| Compound | Space group | Method | Average volume per atom [Å³ per atom] | measured |
|---|---|---|---|---|
| Co2 Sb2 Sr1 | I4/mmm | r²SCAN | 21 | - |
| C4 Ni13 Tb4 | Cmmm | r²SCAN | 13 | - |
| C2H6NI2 | P-1 | r2SCAN+rVV10 | 14 | volume = 14.74 Å³/atom (295 K, diffraction) |
| Ni4 Pt3 Ti1 | I4/mmm | r²SCAN | 13 | - |